Simulation summary

Q: What does r²SCAN+rVV10 give for MoCuTe₂S₆ (space group P2, #3)?
A: The V/N is 27.0 Å³ per atom.

Task: estimate the DFT (r2SCAN) result for ZnNi₂Co (space group I4/mmm, #139).
Answer: V/N 11.2 Å³ per atom

Task: estimate the DFT (PBEsol) result for Nb2Mn4Si5 (space group Ibam).
Answer: V/N 12.4 Å³ per atom

Experiment gives CaF2 (Fm-3m) a volume of 13.59 Å³/atom (diffraction).
Q: What does DFT (r2SCAN) give for CaF₂ (calcium difluoride) (space group Fddd, #70)?
A: The V/N is 13.1 Å³ per atom.

Task: estimate the DFT (r2SCAN) result for Mg₂O (space group R-3m, #166).
Answer: V/N 13.3 Å³ per atom

Task: estimate the r²SCAN+U result for Ti₁₁BeO₂₀ (space group P-1, #2).
Answer: V/N 11.0 Å³ per atom

Q: What does DFT (r2SCAN) give for RuW₂C (space group P-3m1, #164)?
A: The V/N is 12.7 Å³ per atom.

Task: estimate the DFT (r2SCAN) result for La₂Sr₂O₅ (space group P-3m1, #164).
Answer: V/N 17.0 Å³ per atom

Q: What does r²SCAN+rVV10 give for Cu3WSe5 (space group P-1)?
A: The V/N is 20.2 Å³ per atom.

Task: estimate the hybrid DFT (HSE06) result for Ca3TbAlTi3O12 (space group Pc).
Answer: V/N 10.8 Å³ per atom

Task: estimate the hybrid DFT (HSE06) result for beta-NaFeO2-type LISe.
Answer: V/N 26.4 Å³ per atom

Q: What does r²SCAN+rVV10 give for Pd₃Nd₂Sb₄ (space group P2₁/m, #11)?
A: The V/N is 23.1 Å³ per atom.

Q: What does DFT (r2SCAN) give for Fe₃Lu (space group R-3m, #166)?
A: The V/N is 15.0 Å³ per atom.

Task: estimate the DFT (r2SCAN) result for Fe₄SrSi₂P₂ (space group P4/mmm, #123).
Answer: V/N 14.8 Å³ per atom

Task: estimate the r²SCAN+rVV10 result for BiAl2Se5 (space group P1).
Answer: V/N 27.5 Å³ per atom

Task: estimate the DFT (r2SCAN) result for SnCuCaS₂ (space group Pm, #6).
Answer: V/N 21.8 Å³ per atom

Q: What does DFT (r2SCAN) give for GaFeMn₂ (space group Cmcm, #63)?
A: The V/N is 13.2 Å³ per atom.

Task: estimate the DFT (r2SCAN) result for SrGeO₂ (space group P2₁/m, #11).
Answer: V/N 18.2 Å³ per atom

Task: estimate the DFT (r2SCAN) result for SnGa₂MgO₆ (space group P-1, #2).
Answer: V/N 11.4 Å³ per atom

Experimentally, PdHf2 (I4/mmm) has a volume of 19.48 Å³/atom (diffraction).
Task: estimate the DFT (r2SCAN) result for PdHf₂ (space group I4/mmm, #139) (ISPIN = 1).
Answer: V/N 19.3 Å³ per atom

Task: estimate the DFT (r2SCAN) result for Mn₂Rh₃O₈H (space group P2₁/m, #11).
Answer: V/N 10.1 Å³ per atom

Task: estimate the DFT (r2SCAN) result for AlGaNi₂S₅ (space group P6₃mc, #186).
Answer: V/N 18.6 Å³ per atom

Task: estimate the DFT (r2SCAN) result for GaAu₂Si₂ (space group P6₃/mmc, #194).
Answer: V/N 18.1 Å³ per atom

Q: What does DFT-LDA give for BiCu (space group P2₁/c, #14)?
A: The V/N is 22.2 Å³ per atom.

Task: estimate the DFT (PBEsol) result for Mn2MoGe (space group Fm-3m).
Answer: V/N 12.2 Å³ per atom

Task: estimate the DFT (r2SCAN) result for NiMn₃Si₄ (space group P2₁, #4).
Answer: V/N 11.6 Å³ per atom

Task: estimate the DFT (r2SCAN) result for Al₅Os₈Re₂Ta₅ (space group P4/mmm, #123).
Answer: V/N 14.9 Å³ per atom

Q: What does DFT (r2SCAN) give for VNbSrO₆ (space group P4/mmm, #123)?
A: The V/N is 12.7 Å³ per atom.

Q: What does r²SCAN+rVV10 give for Bi₂PbAg₂Sr₂Ra₂Te₆ (space group R-3m, #166)?
A: The V/N is 37.1 Å³ per atom.

Q: What does DFT (r2SCAN) give for Ga2SiO3 (space group Pnma)?
A: The V/N is 16.1 Å³ per atom.

Task: estimate the DFT (r2SCAN) result for TaMgN₂ (space group R-3m, #166).
Answer: V/N 10.4 Å³ per atom

Measurements on B2S3 (P21/c) find a volume of 20.04 Å³/atom (diffraction).
Task: estimate the DFT (r2SCAN) result for B₂S₃ (diboron trisulfide) (space group Cm, #8).
Answer: V/N 25.7 Å³ per atom